Computed values

Ru2TbB2 (space group I4/mmm) by PBEsol+DMFT → highest long-lived on-site d-electron moment in the paramagnetic (PM) phase 0.103 μB, largest instantaneous d-shell moment m_inst 1.493 μB, quasiparticle mass renormalisation 1.100
Ti3C2P (space group P6_3/mmc) by DFT-LDA → volume per atom 11.2 A^3/atom
RuMoTi2 (space group Fm-3m) by r2SCAN meta-GGA → formation energy from the elements -0.41 eV per atom
RuTi2 (space group Cmcm) by r2SCAN meta-GGA → EPC constant λ 0.460, mean free path of electrons at 300 K 6.506 nm
AlV5 (space group Cmmm), at the lattice parameters of Nb5Al by HSE06 hybrid DFT → DOS within ~0.2 eV of EF 0.806 states/eV per atom
Zn4Au4Y2CaSr (space group C2/m), (001)-plane biaxial strain: -2.4% by r2SCAN meta-GGA → length of lattice vector a 16.57 angstrom, b 4.412 angstrom, cell parameter along the c axis 7.925 angstrom, ρ 8.639 g/cm3, average nearest-neighbor distance ⟨dNN⟩ 2.767 angstrom, shortest Zn nearest-neighbour distance 2.585 angstrom
NbSeS4 (space group C2/c) by rev-vdW-DF2 → DOS within ~0.4 eV of EF 0.350 states/eV per atom, highest zone-center phonon frequency of the computed cell 386.5 cm^-1
Rh2SrB2N (space group I4/mmm), at 2.5 gigapascals by r2SCAN meta-GGA → length of lattice vector a 3.834 angstrom, cell parameter along the c axis 10.11 angstrom, ρ 7.355 g/cm3, average nearest-neighbor distance ⟨dNN⟩ 1.903 angstrom, shortest Rh nearest-neighbour distance 2.209 angstrom, first-shell Rh bond distance (max.) 2.209 angstrom
W2BaSe6 (space group C2/m) by DFT (PBEsol) → arithmetic mean of the Voigt and Reuss shear moduli 14.75 GPa, Young's modulus (Voigt–Reuss–Hill average) 39.38 GPa, Voigt-Reuss-Hill Poisson ratio ν_VRH 0.335, aggregate compressional wave velocity VP 3.009 km/s, polycrystalline shear wave velocity 1.499 km/s
Al2TaHf3C2 (space group P3m1) by optB88-vdW → calculated energy gap 0.00 eV
Al5PtCo4 (space group P4/mmm), shear strain of +2.25% between the [110] and [001] directions by r2SCAN meta-GGA → lowest Γ-point phonon frequency excluding acoustic modes (imaginary reported as negative) 59.49 cm^-1
NbFr2SeCl5 (space group I4mm), -1.5% axial strain in the [001] direction by r2SCAN+SOC → volume per atom 33.3 A^3/atom
ordered Ta0.5Nb0.5Bi (space group Pmm2), (010)-plane biaxial strain: +1% by DFT (PBEsol) → total energy per atom referenced to zero strain 1.699 meV/atom, average in-plane stress (tensile positive) 0.992 GPa
AlNaS2 (space group R-3m) by DFT (PBEsol) → static dielectric constant κ 11.6
Ga2BaS2Se2 (space group Cccm) by PET-OMAD-S (machine-learned potential) → lowest Γ-point phonon frequency excluding acoustic modes (imaginary reported as negative) 36.36 cm^-1, κl,avg (300 K) 2.230 W/(m·K), κl,avg (300 K, no isotope scattering) 2.265 W/(m·K)
Zr2TiS2Se4 (space group C2/m) by PET-OMAD-S (machine-learned potential) (remark: doubtful: it includes the strain energy of another functional's geometry) → formation energy from the elements -1.34 eV per atom
Be3Fe (space group P4/mmm), +1.6% uniaxial deformation along [110], cell otherwise fixed by WC (remark: not the ground state) → DOS within ~0.4 eV of EF 0.525 states/eV per atom, largest atomic spin magnetic moment 1.052 μB
manganese aluminum germanide (space group Pnma), at the lattice parameters of MnAlSi by SCAN → calculated energy gap 0.84 eV; vs experiment: unstrained MnAlGe (P4/nmm): band gap = 0 eV (metallic, no gap)
PtCoSi (space group P4/nmm) by MACE-MPA-0 (machine-learned potential) → lowest Γ-point phonon frequency excluding acoustic modes (imaginary reported as negative) 77.75 cm^-1
Hf3Pd3Cu2AuIn3 (space group Imm2) by HSE06 hybrid DFT → calculated energy gap 0.00 eV
MnNb2Ti (space group Immm) by HSE06 hybrid DFT → lowest Γ-point phonon frequency excluding acoustic modes (imaginary reported as negative) 167.9 cm^-1
Zn2Mg2BeTe5 (space group R3m), +2.4% axial strain in the [1-100] direction by r2SCAN meta-GGA → volume per atom 29.7 A^3/atom
L21 AlCo2Mn, (111)-plane biaxial strain: +2.4% by OFR2 → volume per atom 11.6 A^3/atom
GaIn2Ru6Nb3 (space group Immm) by optPBE-vdW → volume per atom 15.9 A^3/atom
CdZn2BeS4 (space group P-42m) by GW (G₀W₀@r2SCAN) → calculated minimum direct energy gap 3.592 eV
InMn2AgTe4 (space group I-42m), (001)-plane biaxial strain: +0.75% by mBJ → net magnetic moment μ 0.00 μ_B/atom
BiN2F5 (space group Immm), shear strain of +3.6% between the [010] and [100] directions by GW (G₀W₀@HSE06) → calculated minimum direct energy gap 7.146 eV
Ga2Ag2STe3 (space group P3m1) by r2SCAN+D3(BJ) → volume per atom 27.0 A^3/atom
MoV (space group Pm-3m) by HSE12 (remark: doubtful: it includes the strain energy of another functional's geometry) → alloy formation energy referenced to the Im-3m phases of molybdenum and vanadium -154.4 meV/atom
cesium silver antimony chloride double perovskite (space group Fm-3m) by DFT (PBEsol) → ρ 3.988 g/cm3, average nearest-neighbor distance ⟨dNN⟩ 2.859 angstrom, length of lattice vector a 10.57 angstrom, Sb-site bond length averaged over the 6 nearest neighbours 2.639 angstrom; vs experiment: a = 10.713 Å (powder X-ray diffraction)
SnPtO (space group P3m1) by HSE06 hybrid DFT → calculated energy gap 0.00 eV
zinc titanium nitride (space group P3m1) by r2SCAN meta-GGA → relative permittivity εr (electronic contribution, averaged over directions) 10.74, orientationally averaged refractive index in the long-wavelength limit 3.277